Computed values

When MoFe₃ (#221) is calculated with r2SCAN meta-GGA (remark: doubtful), the elastic Debye temperature is 396.8 K. We ran HSE06 hybrid DFT on NiIr2Si2 (P-3m1) (on the lattice of RuIr2Si2) and found that its density of states within about 0.2 eV of the Fermi level is 0.437 states/eV per atom. When Sn₄PbCdSe₆ (#12) is calculated with TPSS, the median energy of the optical transitions is 2.087 eV. When CuCN (P6mm) (on the lattice of AuCN) is calculated with r2SCAN meta-GGA, the hole mass (harmonic mean over directions) is 2.756 m_e. When C6Al2Cl10N2S4 (P-1) is calculated with rVV10 (remark: doubtful), the mean electron effective mass is 1.82 m_e. When Mn₂Ga₂Si (#164) (ferromagnetic) is calculated with vdW-DF2 (remark: doubtful: it includes the strain energy of another functional's geometry), the formation energy is 0.12 eV/atom. We ran r²SCAN+D3(BJ)-ATM on C₁₁H₁₅CuCl₂N₂O₂ (#1) and found that its calculated smallest direct gap is 0.744 eV. We ran DFT-LDA on C49 zirconium disilicide (biaxial ε∥ = +2%, (010) plane) and found that its density of states within about 0.2 eV of the Fermi level is 0.261 states/eV per atom. When C6H10Cl4N4Pt (P-1) is calculated with HISS, the mean electron effective mass is 2.35 m_e. We ran HSE06 hybrid DFT on BaIn (#139) and found that its density of states within about 0.4 eV of the Fermi level is 0.613 states/eV per atom and its energy relative to the P-1 structure is 5.82 meV/atom. When selenium (#136) is calculated with r²SCAN+rVV10 (remark: doubtful: the k-mesh, or the interpolation on it, may be too coarse), the volume is 26.7 Å³/atom. Experiment gives Se (P21/c) a volume of 29.25 Å³/atom (150 K, diffraction). When CoAg (#166) (pressurized to 6 GPa) is calculated with DFT (PBEsol), the density of states within about 0.2 eV of the Fermi level is 1.128 states/eV per atom, the mean Fermi velocity is 3.209 10⁵ m/s, the spin polarisation near the Fermi level is -74.34 %, the largest spin moment on one atom is 1.707 μB and the orbital moment of the most magnetic element is 0.087 μB. We ran SevenNet-0 (machine-learned potential) on Mg₄ScAlO₇ (#194) and found that its bulk modulus is 135 GPa. We ran PBEsol+D3(BJ)-ATM on Hf₃C₂N (#164) and found that its volume is 11.8 Å³/atom. When C₆H₁₁NO₅ (#1) is calculated with PBE0, the calculated band gap is 7.39 eV. When Ag₂Te₃ (#166) is calculated with rVV10, the formation energy is 0.03 eV/atom. When BaGa₂HfO₆ (#148) is calculated with WC, the mean electron effective mass is 0.40 m_e. We ran MVS on RhCo₃ (#187) (with the lattice vectors of FeCo₃) and found that its density of states within about 0.2 eV of the Fermi level is 0.762 states/eV per atom, its mean Fermi velocity is 4.108 10⁵ m/s, its spin polarisation near the Fermi level is -62.92 % and its largest spin moment on one atom is 1.874 μB. We ran r2SCAN meta-GGA on AgCo₂GaTe₄ (#121) (remark: not the ground state; doubtful) and found that its formation energy is 0.02 eV/atom. We ran r2SCAN meta-GGA on Y₂Ga₄ScAlN₈ (#38) and found that its calculated smallest direct gap is 2.294 eV. We ran HSE06+BSE on carbon dioxide-III (#64) and found that its binding energy of the lowest direct exciton is 4.895 eV and its refractive index at 589 nm with excitons is 1.503. When CO2 (solid, Pa-3) is measured, the refractive index is 1.41 (at 589 nm). When BeZn2SSe2 (Imm2) is calculated with r2SCAN meta-GGA, the mean electron effective mass is 0.20 m_e. When hexagonal gadolinium(III) oxide (#164) (biaxial ε∥ = +0.5%, (101̄0) plane) is calculated with DFT (PBEsol), the largest spin moment on one atom is 6.778 μB, the energy relative to the unstrained cell is 0.217 meV/atom and the mean in-plane stress, positive in tension is 0.652 GPa. When CuPtAl₁₂ (#148) is calculated with EAM (force field), the shear modulus (Hill average) is 37.83 GPa, the Young's modulus (Hill average) is 97.23 GPa, the elastic constant C11 is 129.5 GPa, the elastic constant C12 is 51.26 GPa, the elastic constant C13 is 45.79 GPa and the elastic constant C33 is 134.2 GPa. When Sc5RhCu4 (P4/mmm) is calculated with PET-OMAD-S (machine-learned potential), the lowest optical phonon at the zone centre (negative if imaginary) is 61.36 cm⁻¹. We ran RS-DDH on La2Zr2O7 (Fd-3m) (+2.4% biaxial strain in the (111) plane, other dimensions held) and found that its calculated band gap is 6.16 eV. When Mg2CdZnS4 (Cm) is calculated with HSE06 hybrid DFT, the calculated band gap is 3.25 eV. When KCO₂H (#63) is calculated with mBJ, the mean electron effective mass is 2.40 m_e. When Mn₂FeCoNi₂ (#156) is calculated with DFT-LDA, the density of states within about 0.2 eV of the Fermi level is 1.369 states/eV per atom, the spin polarisation near the Fermi level is -35.19 % and the largest spin moment on one atom is 3.241 μB. When hexagonal delafossite YCuO₂ is calculated with DFT (PBEsol), the volume is 15.1 Å³/atom. We ran HSE06 hybrid DFT on Ti₃VC₃ (#63) and found that its density of states within about 0.4 eV of the Fermi level is 0.310 states/eV per atom. When OsMn2Al3 (P4/mmm) is calculated with DFT (PBEsol), the net magnetic moment is 0.71 μB/atom.